Calculated properties

[PBE+D3(BJ)] HfSn2S2Se4 [No. 8]: cell volume per atom = 24.4 Å^3/atom
[DFT-PBE] CdZnSe2 [No. 160], Au-on-Cd substitution (AuCd), site fraction 1/7 (remark: doubtful: the moment doesn't fit the electron count, so bands are partly filled on this k-mesh): net spin magnetic moment per cell = 0.723 μ_B, highest spin moment of any atom = 0.141 μ_B
[DFT (LDA)] ZrTi2N3 (001) [No. 71], 13.8 Å thick: mean density of states in a window of roughly ±0.2 eV centred on EF = 0.384 states/eV per atom
[DFT-r2SCAN] alpha-TiO [C2/m], (100) surface, 5.3 Å film (remark: doubtful: it includes the strain energy of another functional's geometry): surface energy = 2.50 J/m^2
[revPBE] Ga2PAs, film, in (100) orientation,, film thickness ca. 8 Å, Miller–Bravais indices {11-20} in the hexagonal parent, Sb substitution at the outermost As positions: VBM depth below vacuum = 5.10 eV
[PW91] TaVC2 (110) [No. 123], 6.5 Å thick: mean density of states in a window of roughly ±0.2 eV centred on EF = 0.647 states/eV per atom
[MACE-MPA-0 (machine-learned potential)] sodium tellurate(IV) [No. 147]: enthalpy of formation = -1.61 eV/atom [lab value: Na2TeO3 (P21/c): formation enthalpy = -1003 kJ/mol, or -1.733 eV/atom]
[DFT-r2SCAN] ZrTiPd2Si4 [No. 6], neutral native Pd interstitial (Pd_{i}), 32-atom cell, chemical potentials of the pure elements (remark: doubtful: it includes the strain energy of another functional's geometry): ΔEf = 0.37 eV
[HSE06@PBE] AlBN2 [No. 160]: calculated direct gap Eg,dir = 5.378 eV
[PW91] Sb2SeTe2 [No. 160]: calculated direct gap Eg,dir = 0.207 eV [lab value: Sb2SeTe2 (alloy, R-3m): band gap = 0.42 eV (98 K, FTIR)]
[DFT (LDA)] Ge3Si3N8 [P-6], In substituting for Ge, 1 in 6 (remark: doubtful: the moment doesn't fit the electron count, so bands are partly filled on this k-mesh): net spin magnetic moment per cell = 0.674 μ_B, highest spin moment of any atom = 0.181 μ_B
[DFT-r2SCAN] TiNbRu4Al2 [No. 166], neutral vacancy on the Ti sublattice (VTi), 32-atom cell, chemical potentials of the pure elements: ΔEf = 5.43 eV
[DFT-PBE] HfTa2C3 (001) [No. 139], 13.5 Å thick (remark: doubtful: it includes the strain energy of another functional's geometry): surface energy = 1.69 J/m^2
[r²SCAN+rVV10] graphite (C) [P63/mmc], sheet, 3 layers (remark: doubtful): workfunction = 4.38 eV [lab value: C (graphene, P63/mmc): work function = 4.5 eV (monolayer, UPS)]
[DFT-PBEsol] Hf2Zr2TiAlN6 [No. 5]: mean density of states in a window of roughly ±0.4 eV centred on EF = 0.267 states/eV per atom, ΔH_mix relative to HfZrTiN3 (C2) and HfZrAlN3 (C2) = -7.309 meV atom⁻¹
[DFT-PBEsol] loellingite iron diarsenide, Mn-on-Fe substitution (MnFe), site fraction 1/8: lattice constant a = 5.259 angstrom, b-axis length = 5.929 angstrom, c = 2.838 angstrom, ⟨d⟩ from the doped site to its 6 NNs = 2.366 angstrom, relative variation of the volume per atom = 0.587 %
[DFT-PBE] CsCl-type YCu: cell volume per atom = 21.1 Å^3/atom
[DFT-PBE] stannic selenide (10-11) [No. 180], 10.1 Å thick: min. internuclear distance = 2.397 angstrom
[r²SCAN+rVV10] 2H epsilon-gallium monoselenide, nanosheet, 2L: electron affinity (EA) = 3.81 eV [lab value: GaSe (phase not stated): electron affinity = 3.35 eV]
[PBE0@PBE] GeSiO4 (001) [No. 4], 14.3 Å thick: electron affinity (EA) = 4.63 eV
[DFT (LDA)] W2S3Se [P3m1], neutral Se vacancy, 24-atom cell: calculated maximum gap around the Fermi energy = 0.385 eV, calculated energy separation between the highest filled and lowest empty states = 0.385 eV
[DFT-PBE] Pt3Ge2 (100) [No. 63], 7.1 Å thick: nearest-neighbor distance averaged over all atoms = 2.509 angstrom, geometric slab thickness excluding atomic radii = 5.258 angstrom, min. internuclear distance = 2.455 angstrom
[PET-OMat-S (machine-learned potential)] Ga4AlBi5 [Imm2], (100) surface, 9.0 Å film: surface energy = 0.32 J/m^2
[SevenNet-0 (machine-learned potential)] Mg2SiGeO6 [R3]: polycrystalline shear modulus in the Voigt-Reuss-Hill approximation = 93.72 GPa, Hill-averaged Young's modulus = 238.8 GPa, max. Γ phonon freq. (computed cell) = 725.5 cm^-1, ΔH_mix relative to MgSiO3 (R-3) and MgGeO3 (R-3) = 9.122 meV atom⁻¹, Voigt-Reuss-Hill Poisson ratio ν_VRH = 0.274, vL (polycrystal) = 8.417 km/s